SrAu2SnS4 in I222, holes | HSE06 with spin–orbit coupling | thermopower S with 1e+18 carriers/cm³ at 600 K: 524 μV/K | thermopower S with 1e+19 carriers/cm³ at 600 K: 328 μV/K | thermopower S with 1e+20 carriers/cm³ at 600 K: 145 μV/K | thermopower S with 1e+21 carriers/cm³ at 600 K: 35 μV/K
Si2Te in Cmcm, free holes | HSE06 with spin–orbit coupling | thermopower S with 1e+18 carriers/cm³ at 600 K: -12 μV/K | thermopower S with 1e+19 carriers/cm³ at 600 K: 27 μV/K | thermopower S with 1e+20 carriers/cm³ at 600 K: 120 μV/K | thermopower S with 1e+21 carriers/cm³ at 600 K: 44 μV/K
scandium cobalt germanide Sc4Co7Ge6 in Im-3m | r²SCAN (remark: may be too low, without LO-TO splitting) | max. phonon frequency: 313 cm⁻¹
Ba2ZnAsN in P21/m, electrons | HSE06 with spin–orbit coupling | thermopower S with 1e+18 carriers/cm³ at 300 K: -586 μV/K | thermopower S with 1e+19 carriers/cm³ at 300 K: -388 μV/K | thermopower S with 1e+20 carriers/cm³ at 300 K: -195 μV/K | thermopower S with 1e+21 carriers/cm³ at 300 K: -51 μV/K
Ga4BiAs3 in P-43m | r2SCAN+rVV10 | vibrational free energy at 50 K: 30 meV per atom | vibrational free energy at 100 K: 25 meV per atom | vibrational free energy at 200 K: 4 meV per atom | vibrational free energy at 298 K: -28 meV per atom | vibrational free energy at 600 K: -168 meV per atom | vibrational free energy at 1000 K: -413 meV per atom
Mo3Te2S4 in P3m1, holes | r2SCAN with spin–orbit coupling (remark: The undoped crystal's own electrons and holes change the coefficient by 10 μV/K or more up to 10²⁰ per cm³ at 300 K, up to 10²¹ at 600 K and up to 10²¹ at 900 K, and the second set's often at heavier doping and lower temperature too. Those values, of which some even have their sign reversed, hang on the overlap, and on giving electrons and holes the same relaxation time. r2SCAN can close a real gap. HSE06 gives these bands no gap) | thermopower S with 1e+18 carriers/cm³ at 300 K: 11 μV/K | thermopower S with 1e+19 carriers/cm³ at 300 K: 12 μV/K | thermopower S with 1e+20 carriers/cm³ at 300 K: 22 μV/K | thermopower S with 1e+21 carriers/cm³ at 300 K: 20 μV/K
wurtzite MgTe | r2SCAN+rVV10 | vibrational free energy at 50 K: 28 meV per atom | vibrational free energy at 100 K: 23 meV per atom | vibrational free energy at 200 K: -1 meV per atom | vibrational free energy at 298 K: -35 meV per atom | vibrational free energy at 600 K: -183 meV per atom | vibrational free energy at 1000 K: -439 meV per atom
Rb3CuO2 in P21/c, electrons | HSE06 with spin–orbit coupling | thermopower S with 1e+18 carriers/cm³ at 900 K: -593 μV/K | thermopower S with 1e+19 carriers/cm³ at 900 K: -396 μV/K | thermopower S with 1e+20 carriers/cm³ at 900 K: -206 μV/K | thermopower S with 1e+21 carriers/cm³ at 900 K: -49 μV/K
Ba3SrMg4F16 in Cm, holes | HSE06 with spin–orbit coupling (remark: The holes are so heavy that they may hop rather than move in bands, which the calculation assumes) | peak relaxation-time-normalized power factor at 300 K: 3.9 ×10¹⁰ W/(m K² s) | peak relaxation-time-normalized power factor at 600 K: 5.0 ×10¹⁰ W/(m K² s) | peak relaxation-time-normalized power factor at 900 K: 5.5 ×10¹⁰ W/(m K² s)
TaNbO5 in Cc, at 300 K | r²SCAN | median mean free path of heat carriers: 12 nm | median speed of heat-carrying phonons: 2.6 km/s | median τph (heat carriers): 3.9 ps
CdSnAsP in I212121, holes | HSE06 with spin–orbit coupling | max. power factor/τ (Seebeck magnitude ≥ 100 μV/K, T = 300 K): 7.3 ×10¹⁰ W/(m K² s) | max. power factor/τ (Seebeck magnitude ≥ 100 μV/K, T = 600 K): 31 ×10¹⁰ W/(m K² s)
bismuth magnesium oxide Bi2MgO5 in Cmcm | r²SCAN (remark: has imaginary modes; without LO-TO splitting) | highest Γ-point phonon frequency: 580 cm⁻¹
InGeF7 in P21, at T = 600 K | r²SCAN | frequency below which phonons contribute 50% of κL in 100 nm grains: 66 cm⁻¹ | frequency below which phonons contribute 90% of κL in 100 nm grains: 528 cm⁻¹
cubic Cu3N | r²SCAN | Fröhlich-model mass m* of valence-band holes: 0.54 m_e | electron Fröhlich mass: 0.27 m_e
MgGe2O5 in C2/c, n-type conduction | HSE06 with spin–orbit coupling | thermopower S with 1e+18 carriers/cm³ at 600 K: -439 μV/K | thermopower S with 1e+19 carriers/cm³ at 600 K: -246 μV/K | thermopower S with 1e+20 carriers/cm³ at 600 K: -89 μV/K
SiTe in Cmc21, at 300 K | r2SCAN+rVV10 | κL,a: 13 W m⁻¹ K⁻¹ | b-direction phonon thermal conductivity kph: 1.4 W m⁻¹ K⁻¹ | lattice thermal conductivity κl in the c direction: 14 W m⁻¹ K⁻¹
SnC2O4 in C2/c | r2SCAN+rVV10 | energy above the convex hull: 170 meV per atom | cohesion energy: 5.59 eV per atom | mass density: 3.68 g/cc | spin-orbit-corrected formation energy per atom: -1.256 eV per atom
SrCuTeF in P4/nmm | r²SCAN (remark: has imaginary modes) | maximum polar-mode LO frequency ωLO: 353 cm⁻¹
AlNbO4 in Pnc2 | r²SCAN (remark: signs depend on the cell's orientation) | Pockels tensor component r33: 5.31 pm/V | Pockels tensor component r51: 3.12 pm/V | Pockels tensor component r42: 1.84 pm/V | Pockels tensor component r13: 1.53 pm/V | Pockels tensor component r23: 1.32 pm/V
chromium nickel phosphide CrNiP in P-62m | r²SCAN | net magnetic moment μ: 1.01 μB/atom; vs measured: CrNiP (Pnma): saturation moment per atom = 0.272 μB (polycrystal, 4.2 K, SQUID magnetometry)
CrSbS3 in Pnma, at 600 K | r2SCAN+rVV10 | κph: 2.0 W m⁻¹ K⁻¹ | lattice contribution to thermal conductivity in the isotopically pure limit: 2.0 W m⁻¹ K⁻¹ | lattice thermal conductivity including grain-boundary scattering (100 nm grains): 1.7 W m⁻¹ K⁻¹ | thermal diffusivity of the lattice: 1.0 mm²/s | ρc_v: 1.98 MJ/(m³ K) | heat-capacity-weighted anharmonic linewidth-to-frequency ratio in percent: 3.7
SnGeSe2 in Pmc21 | r2SCAN and r2SCAN+rVV10 | electronic part of the relative permittivity (εel): 14.2 | ionic dielectric constant: 13.1 | n: 3.77 | birefringence: 0.206 | below-gap reflectance: 0.337 | optical polarizability: 19.7 Å³ per formula unit
HgZnS2 in Pmc21 | r²SCAN | spontaneous polarization Ps: 59.2 μC/cm2 | switching energy barrier ΔE (upper limit): 148 meV per atom | potential-well depth of the polar phase (upper limit): 148 meV per atom | ideal polarisation reversal field (upper limit): 27.4 MV/cm | E_nonpolar − E_polar: 148 meV per atom
Cd4OF6 in P42/nmc | r²SCAN | volume per atom: 13.9 Å3/atom; vs measured: volume = 13.82 Å³/atom (293 K, diffraction)